DFT results

MgPtSi (space group Pnma, no. 62) | MS2 | density of states within about 0.4 eV of the Fermi level 0.299 states/eV per atom
cubic PdSe2 | AM05 | density of states within about 0.4 eV of the Fermi level 0.558 states/eV per atom
NbSi2C3 (space group P3m1, no. 156), at a pressure of 9 GPa | DFT (PBEsol) | density of states within about 0.4 eV of the Fermi level 0.232 states/eV per atom
Ba4Pd4Li3CuZn4 (space group R3m, no. 160) | AM05 | density of states within about 0.4 eV of the Fermi level 0.529 states/eV per atom
ordered Pd4Ga3Sn0.5Ge0.5 (space group R3, no. 146), (0001) plane strained biaxially by -0.5% | DFT (PBEsol) | density of states within about 0.4 eV of the Fermi level 0.215 states/eV per atom | energy relative to the unstrained cell 0.587 meV/atom | mean in-plane stress, positive in tension -1.068 GPa
Zr5GaGe2 (space group I4/mcm, no. 140), same cell size and shape as Zr5GaSn2 | DFT (PBEsol) | density of states within about 0.4 eV of the Fermi level 0.966 states/eV per atom
PtMn (space group P4/mmm), +2.25% uniaxial strain along [100] | r2SCAN meta-GGA (remark: doubtful: the run may have ended in a false, metastable or unconverged electronic or spin state) | density of states within about 0.4 eV of the Fermi level 0.348 states/eV per atom | largest spin moment on one atom 3.926 μB [observed: unstrained PtMn (P4/mmm): ordered moment = 4.3 μB (for Mn, atomically ordered)]
NbO2 (space group Pbca, no. 61) | DFT-LDA | density of states within about 0.4 eV of the Fermi level 0.544 states/eV per atom
Si5Ge6C (space group Pm, no. 6), at a pressure of 6 GPa | DFT-LDA | density of states within about 0.4 eV of the Fermi level 0.070 states/eV per atom
TaSn2PtS8 (space group P2/m, no. 10), (001) plane strained biaxially by +1% | r²SCAN+rVV10 (remark: doubtful: the average over energy may be far from the value at the Fermi level itself, and can even change the other way) | density of states within about 0.4 eV of the Fermi level 0.229 states/eV per atom
Pt3AuPd2Cu6 (space group I4mm), -1.5% biaxial strain in the (100) plane | r2SCAN meta-GGA (remark: doubtful: the average over energy may be far from the value at the Fermi level itself, and can even change the other way) | density of states within about 0.4 eV of the Fermi level 0.694 states/eV per atom
Ba2MnSe4 (space group Fmmm, no. 69), -3% axial strain along [100] at fixed cross-section | DFT (PBEsol) (remark: not the ground state; doubtful: the average over energy may be far from the value at the Fermi level itself, and can even change the other way) | density of states within about 0.4 eV of the Fermi level 0.532 states/eV per atom
Bi2Ir2O7 (space group Fd-3m), +1.6% uniaxial strain along [111] | HLE17 | density of states within about 0.4 eV of the Fermi level 0.375 states/eV per atom
Pd2AuMg (space group P4_2/mmc, no. 131) | DFT (PBEsol) | density of states within about 0.4 eV of the Fermi level 0.301 states/eV per atom
Au2SnBi (space group P-3m1, no. 164) | r2SCAN meta-GGA | density of states within about 0.4 eV of the Fermi level 0.393 states/eV per atom | energy relative to the P3m1 order 0.490 meV/atom
Ca2CrP3 (space group P-1, no. 2), (001) plane strained biaxially by -2% | r²SCAN+rVV10 | density of states within about 0.4 eV of the Fermi level 0.398 states/eV per atom | energy relative to the unstrained cell 4.428 meV/atom | mean in-plane stress, positive in tension -1.802 GPa
Pb2MnGa2O6 (space group R-3m, no. 166), at a pressure of 5 GPa | r2SCAN meta-GGA | density of states within about 0.4 eV of the Fermi level 0.254 states/eV per atom | spin polarisation near the Fermi level 62.58 % | largest spin moment on one atom 4.169 μB
ScCo2Sn (space group P4/mmm, no. 123), ordered P4/mmm structure with 67% unlike-atom pairs | DFT (PBEsol) | density of states within about 0.4 eV of the Fermi level 0.608 states/eV per atom | spin polarisation near the Fermi level 10.67 % | largest spin moment on one atom 0.504 μB | magnetocrystalline anisotropy (positive for an easy axis) 0.003 meV/atom | magnetocrystalline anisotropy per volume (positive for an easy axis) 0.035 MJ/m³ | orbital moment of the most magnetic element 0.025 μB [observed: ScCo2Sn (Fm-3m): ordered moment = 0.55 μB (for Co, magnetization at 5 K)]
ScNb2O6 (space group P2_1/c, no. 14) | r2SCAN meta-GGA | density of states within about 0.4 eV of the Fermi level 0.394 states/eV per atom
ordered TiMo0.5W0.5Ag3Al3 (space group Fmmm, no. 69) | r2SCAN meta-GGA | density of states within about 0.4 eV of the Fermi level 0.646 states/eV per atom
AsO2 (space group Pmna, no. 53), at a pressure of 6 GPa | r²SCAN+D3(BJ) | density of states within about 0.4 eV of the Fermi level 0.016 states/eV per atom
HfSc3Ru6Ni2 (space group R3m, no. 160) | BLYP | density of states within about 0.4 eV of the Fermi level 0.929 states/eV per atom
Mn6C2O (space group Cmmm, no. 65) | DFT (PBEsol) | density of states within about 0.4 eV of the Fermi level 0.928 states/eV per atom | spin polarisation near the Fermi level 3.44 % | largest spin moment on one atom 2.274 μB | energy relative to the P42/mnm order -3.123 meV/atom
MoAu4 (space group C2/m, no. 12), (010) plane strained biaxially by -1% | r2SCAN meta-GGA | density of states within about 0.4 eV of the Fermi level 0.535 states/eV per atom | largest spin moment on one atom 2.119 μB